DFT results

When vacancy-ordered double perovskite Cs2SnCl6 (Fm-3m, No. 225) is calculated with PBE, the lowest zone-centre optic mode frequency (negative when imaginary) is 37.84 cm^-1, the average high-frequency dielectric constant is 2.699, the static refractive index n(0) averaged over directions is 1.643 and the birefringence (n_e − n_o) is 0.000. When it is measured, the refractive index is 1.647 (at 589 nm).
When Cl4 Pa1 (I41/amd, No. 141) (lattice fixed to that of PaBr4) is calculated with PBEsol, the lowest zone-centre optic mode frequency (negative when imaginary) is 35.60 cm^-1.
We ran LDA on orthorhombic NiGe (under uniaxial strain of -1.5% in the [001] direction) and found that its maximum first-shell bond length around germanium is 2.448 Å and its mean transverse normal strain is 0.489 %.
We ran r2SCAN on Al1 K1 S1 Te1 (Pmm2, No. 25) and found that its computed min. direct gap is 0.747 eV.
When Ag2 In2 Se1 Te3 (C2, No. 5) (+2.4% biaxial strain parallel to (001), zero out-of-plane strain) is calculated with PBEsol, the strain energy E_s is 10.15 meV atom⁻¹ and the mean biaxial stress (tension positive) is 2.202 GPa.
We ran rev-vdW-DF2 on alpha-SnSe (Pnma) and found that its hole effective mass m_h* harmonically averaged over directions is 0.249 m_0. Measurements on it find a hole mass of 0.35 m_e (photoemission).
We ran PBE+U on Mg4V6O13 (C2) and found that its total magnetic moment per atom is 0.00 μB/atom.
We ran LDA on Ge3 N8 Si3 (C2, No. 5) (+2% biaxial strain parallel to (010), zero out-of-plane strain) and found that its electron effective mass is 0.33 m_0.